Compound & Symmetry & Case & Theory & Remark & Result & measured \\
\hline
TaMn & Cmmm & - & LDA & - & magnetic moment 0.00 μ_B/atom & - \\
Sn$_2$AuCu$_5$ & Amm2 & - & revTPSS & - & atomic volume 14.6 Å^3/atom & - \\
SnCSi$_2$O$_8$ & P3 & - & MACE-MPA-0+D3(BJ) (machine-learned potential) & - & atomic volume 15.0 Å^3/atom & - \\
GaNbO4 & Cmmm & - & MACE-MPA-0 (machine-learned potential) & - & atomic volume 11.4 Å^3/atom & GaNbO4 (C2): volume 12.59 Å³/atom (diffraction) \\
In$_4$SeS$_3$ & P3m1 & - & PBEsol & - & conduction-band effective mass 0.11 m_e & - \\
GaInS$_2$ & - & freestanding sheet, +1% biaxial strain in its plane & PBEsol & - & strain energy E$_s$ 1.445 meV per atom; mean normal membrane stress (tension positive) 0.881 N/m & - \\
SnSi5C3Ge3 & P3m1 & - & PET-OMat-S (machine-learned potential) & - & atomic volume 16.7 Å^3/atom & - \\
Ag$_5$PS$_4$Cl$_2$ & Amm2 & - & PBE & without LO-TO splitting & highest Γ-point phonon frequency 484 cm^-1 & - \\
LiH & Fm-3m & - & PBEsol & - & atomic volume 7.9 Å^3/atom & volume 8.45 Å³/atom (diffraction) \\
BaGe$_6$N$_8$ & Imm2 & - & PBEsol & - & harmonic mean of the directional hole effective masses 1.242 m_e & - \\
ZnSiN$_2$ & P3m1 & +1% uniaxial strain along [0001] & PBE & - & strain energy E$_s$ 1.062 meV per atom; σ$_{uniaxial}$ (tensile > 0) 3.099 GPa & - \\
AlGa$_3$As$_4$ & Pm & - & PET-OMAD-S (machine-learned potential) & - & atomic volume 22.8 Å^3/atom & - \\
MoLi$_5$NAs$_2$ & P4/mmm & - & MACE-MPA-0 (machine-learned potential) & - & atomic volume 13.9 Å^3/atom & - \\
low-temperature CrI$_3$ & - & - & rVV10 & - & atomic volume 34.2 Å^3/atom & - \\
V$_4$SrCs$_2$O$_{12}$ & P4/mmm & -1.5% uniaxial strain along [001] & r2SCAN & - & cell length a 7.959 Å; unit-cell parameter c 5.544 Å; density 3.542 g/cm³; ⟨d$_{NN}$⟩ 1.894 Å; distance from strontium to the closest atom in its first coordination shell 2.607 Å; maximum first-shell Sr–neighbour separation r$_{max}$ 2.607 Å & unstrained V4SrCs2O12 (P4/mmm): a = 7.918, c = 5.578 Å (diffraction) \\
Ag2CO3 & P21/m & +3.6% shear strain between [100] and [010] & GW (G0W0@PBEsol) & - & calculated bandgap energy 1.81 eV & unstrained Ag2CO3 (monoclinic, P21/m): band gap 2.36 eV (powder, UV-vis diffuse reflectance) \\
Mg$_3$B$_5$C & Amm2 & +2.4% biaxial strain in the (010) plane & PET-OMAD-S (machine-learned potential) & - & strain energy E$_s$ 12.03 meV per atom; average of the two in-plane principal stresses (tension taken as positive) 8.420 GPa & - \\
CaF2-type CoSi$_2$ & - & -3% biaxial strain in the (001) plane, other dimensions held & LDA & - & calculated bandgap energy 0.00 eV & - \\
ZnCaO$_2$ & P$\bar{4}$m2 & - & SevenNet-l3i5 (machine-learned potential) & - & softest optical mode frequency at q = 0 (negative if unstable) 92.15 cm^-1 & - \\
MoWS$_2$Se$_2$ & P$\bar{6}$m2 & - & r²SCAN+rVV10 & - & calculated bandgap energy 0.91 eV & MoWS2Se2 (alloy, P63/mmc): optical gap 1.74 eV (nanostructure, UV-Vis absorbance) \\
ReMoTe$_4$ & P$\bar{6}$m2 & at 3 GPa & LDA & doubtful & maximum site-projected spin moment 0.000 μB & - \\
RuNiSi4 & R-3m & at 3 GPa & PBEsol & - & DOS near E$_F$ (about ±0.2 eV) 0.343 states/eV per atom & - \\
wurtzite MgO & P6$_3$mc & - & PBE & without LO-TO splitting & highest Γ-point phonon frequency 522 cm^-1 & MgO (rocksalt, Fm-3m): highest zone-centre phonon 396 cm⁻¹ (single crystal, 300 K, infrared spectroscopic ellipsometry) \\
Nb$_2$MgO$_6$ & Cmmm & - & SevenNet-0 (machine-learned potential) & - & softest optical mode frequency at q = 0 (negative if unstable) -118.8 cm^-1 & - \\
Ga2SeS & P-3m1 & - & revPBE+D3(BJ) & - & heat of formation -0.68 eV atom⁻¹ & - \\
hexagonal BN & - & - & GW (G0W0@LDA) & - & calculated bandgap energy 4.93 eV & band gap 6.4 eV (hexagonal, approximate) \\
TiHf$_2$C$_3$ & P2/m & -3.6% biaxial strain in the (001) plane, other dimensions held & PBEsol & doubtful & strain energy E$_s$ 63.07 meV per atom & - \\
NiZn$_2$O$_3$ & P$\bar{3}$m1 & - & HSEsol & - & calculated bandgap energy 2.70 eV & - \\
SnGeSe$_4$ & P2/m & +2% uniaxial strain along [001], other dimensions held & PBE+D3(BJ) & doubtful & DOS near E$_F$ (about ±0.2 eV) 0.139 states/eV per atom & - \\
Mo$_3$WTe$_8$ & Pm & - & PBE+D3(BJ) & - & distance from molybdenum to the closest atom in its first coordination shell 2.700 Å; maximum first-shell Mo–neighbour separation r$_{max}$ 2.878 Å & - \\
B2 NiAl & Pm-3m & - & MACE-MPA-0 (machine-learned potential) & - & atomic volume 12.0 Å^3/atom & volume 11.96 Å³/atom (diffraction) \\
half-Heusler NiMnSb & F-43m & - & r2SCAN & - & magnetic moment 1.35 μ_B/atom & saturation moment per atom 1.3 μB (half-Heusler, approximate value) \\